Calculated properties

delta-Y2S3 (P21/m) was studied in vdW-DF-cx, where its cell volume per atom equals 23.2 Å³ per atom. Measurements on it find a volume of 23.57 Å³/atom (293 K, diffraction).